Computed values

r2SCAN+U gives Ba7CaTi20O36 [P1] a maximum magnetic moment on an individual atom of 0.70 μ_B, a saturation magnetization of 0.06 T and a ferromagnetic stabilization energy relative to the lowest competing magnetic order of -45 meV per magnetic atom.
r²SCAN gives Ca3Au2In3 [P-62m] a shear modulus μ of 23 GPa and an E-modulus of 59 GPa.
G0W0@r2SCAN gives bismuth oxyselenide [I4/mmm] a calculated electronic energy gap E_g in the G0W0 approximation of 1.25 eV.
HSE06 predicts that Cu12OsO4(PO4)3 [P1] has a calculated E_g of 0.94 eV.
Measurements on Cu2GeS3 (Cc) find a formation enthalpy of -214 kJ/mol (by electromotive force measurements). HSE06 gives copper germanium sulfide [Imm2] a formation energy per atom of -0.43 eV atom⁻¹.
r²SCAN gives Sr8Fe3N8 [C2/m] a volumetric mass density of 4.56 g/cm3, an energy above the lowest-energy combination of other phases of 13 meV atom⁻¹, a cohesive energy of 4.29 eV atom⁻¹ and a total density of states (TDOS) at E_F of 0.16 per eV per atom.
r²SCAN gives L10 TiGa a magnetic moment per atom of 0.00 μB/atom.
r2SCAN+rVV10 predicts that Sc5Ga2Sb [Cmcm] has an atomic volume of 21.4 A^3/atom.
r2SCAN+rVV10 predicts that La11Ni4Ag9 [Cmmm] has a magnetic moment per atom of 0.00 μB/atom.
vdW-DF-cx predicts that Sb4(AsO4)(PO4)3 [Cm] has a formation energy per atom of -1.77 eV atom⁻¹.
Experiment gives V5Si3 (I4/mcm) a volume of 13.21 Å³/atom (diffraction). the RPA on the volume (on r2SCAN's orbitals) gives D8m pentavanadium trisilicide a V_RPA of 13.16 A^3/atom.
r2SCAN+rVV10 gives the (201) surface of PdSnSe3 [C2/m] a specific surface energy of 0.21 J/m2.
r²SCAN predicts that Ba3YRu2O9 [P63/mmc] has a formation energy per atom of -2.52 eV atom⁻¹.
r2SCAN+U+rVV10 gives CuV(PO4)2 [P21/m] (remark: the magnetic order is undecided) a maximum magnetic moment on an individual atom of 0.85 μ_B, a saturation magnetization of 0.00 T and a ferromagnetic stabilization energy relative to the lowest competing magnetic order of -5 meV per magnetic atom.
r2SCAN+rVV10 gives HfZrC2 [P4/mmm] a formation energy per atom of -1.07 eV atom⁻¹.
r2SCANh gives SrZrN2 [R-3m] a formation energy per atom of -1.57 eV atom⁻¹.
GGA-PBEsol predicts that CaHf3N4 [P63/mmc] has a volumetric mass density of 10.90 g/cm3, an energy above the lowest-energy combination of other phases of 18 meV atom⁻¹ and a total density of states (TDOS) at E_F of 0.19 per eV per atom.
r²SCAN gives Ti2CS MAX phase a surface energy of the most stable facet and termination of 1.72 J/m2 and a work function Φ for the most stable facet and termination of 5.20 eV.
r2SCAN+rVV10 gives Ca2OTe [P4/nmm] a volumetric mass density of 4.11 g/cm3, an energy above the lowest-energy combination of other phases of 27 meV atom⁻¹ and a cohesive energy of 5.02 eV atom⁻¹.
r²SCAN gives Ba16Zr3Ti12IrO48 [R3m] an incompressibility of 135 GPa.
the study of a defect (r2SCAN, against HSE06's band edges) predicts that the Cu(Pb) defect in orthorhombic PZO has a defect formation energy (DFE) with E_F at the center of the band gap, under defect-favoring growth conditions of 1.05 eV.
r²SCAN predicts that the (131) surface of Zr3AlO [Cmcm] has a specific surface energy of 1.83 J/m2.
r²SCAN gives the (201) surface plane of Th2MgGe2 [P4/mbm] a specific surface energy of 1.18 J/m2.
r²SCAN gives NaSrAs [P-62m] an E_form of the lowest-energy stoichiometric antisite pair of 0.85 eV.
r²SCAN predicts that Na2Mg5InSn2 [P63/mmc] has a shear modulus μ of 17 GPa and an E-modulus of 42 GPa.
r2SCAN+rVV10 predicts that Pd5Se8 [F-43m] has a shear modulus μ of 13 GPa and an E-modulus of 36 GPa.
r2SCAN+rVV10 gives YUTe6 [Amm2] (remark: the magnetic order is undecided) a magnetic moment per atom of 0.32 μB/atom.
r²SCAN gives the (0001) surface plane of SrCu4As2 [R-3m] (remark: on (0001), next to Cu and Sr) a r2SCAN H2(g) dissociative chemisorption barrier of 0.412 eV, a transition-state energy E_TS for dissociative adsorption of H2 (r²SCAN) of 0.41 eV and a final-state energy for H2 dissociation onto adjacent sites (r2SCAN) of -0.44 eV.
QSGW gives Ca6Sn2O [Fm-3m] a QSGW direct band gap of 1.08 eV.
r²SCAN predicts that CaLaCr2O6 [Pmn21] has a shear modulus μ of 95 GPa and an E-modulus of 247 GPa.
r²SCAN gives tribarium silicate [I4/mcm] an incompressibility of 83 GPa.
r²SCAN predicts that the (213) surface plane of ZrMnFe [Amm2] has a specific surface energy of 2.11 J/m2.